KLuS2 (R-3m): theory against experiment

Lattice constant c. Calculations give 21.73 Å with DFT-PBEsol, 21.91 Å with DFT-r2SCAN and 22.07 Å with DFT-PBE. In the lab it is 21.79 Å (α-NaFeO2 type, X-ray diffraction) and 21.871 Å (X-ray diffraction).

Volume. Calculations give 25.04 Å³/atom with PET-OMat-S (machine-learned potential), 24.03 Å³/atom with PET-OMat-S+D3(BJ) (machine-learned potential), 25.11 Å³/atom with DFT-PBE, 23.49 Å³/atom with PBEsol+D3, 24.04 Å³/atom with PET-MAD-S 1.6+D3(BJ) (machine-learned potential), 24.53 Å³/atom with PET-MAD-S 1.6 (machine-learned potential), 23.96 Å³/atom with revPBE+D3(BJ), 24.45 Å³/atom with PBE+D3, 24.96 Å³/atom with DFT-HSE06, 24 Å³/atom with DFT-PBEsol, 22.71 Å³/atom with revTPSS, 23.67 Å³/atom with HSE06+D3, 22.95 Å³/atom with DFT (LDA) and 24.69 Å³/atom with DFT-r2SCAN. In the lab it is 24.61 Å³/atom (301 K, diffraction).

Band gap. Calculations give 2.31 eV with revPBE+D3(BJ), 2.10 eV with DFT-PBEsol, 3.97 eV with DD-r2SCANH, 4.13 eV with PBE0@PBE, 4.13 eV with PBE0, 2.12 eV with WC, 1.90 eV with DFT (LDA), 2.70 eV with DFT-r2SCAN, 3.38 eV with HSE06@PBE, 3.20 eV with HSE06+D3, 3.58 eV with mBJ, 2.35 eV with DFT-PBE, 3.31 eV with DFT-HSE06 and 2.69 eV with SCAN. Measurements give 4.03 eV (optical gap, at room temperature, by photoluminescence excitation, on Eu-doped single-crystalline platelets).

Lattice constant a. Calculations give 3.912 Å with DFT-PBEsol, 3.956 Å with DFT-r2SCAN and 3.976 Å with DFT-PBE. Measurements give 3.949 Å (X-ray diffraction).

Highest zone-center phonon (calculated without LO-TO splitting). Calculations give 280.6 cm⁻¹ with DFT-PBEsol, 290 cm⁻¹ with r2SCAN+rVV10, 281.6 cm⁻¹ with SOGGA, 286.4 cm⁻¹ with DFT-r2SCAN, 274.2 cm⁻¹ with DFT-PBE, 244.7 cm⁻¹ with PET-OMAD-S (machine-learned potential) and 271.8 cm⁻¹ with MACE-MPA-0 (machine-learned potential). Measurements give 287 cm⁻¹ (single crystal, 300 K, Raman).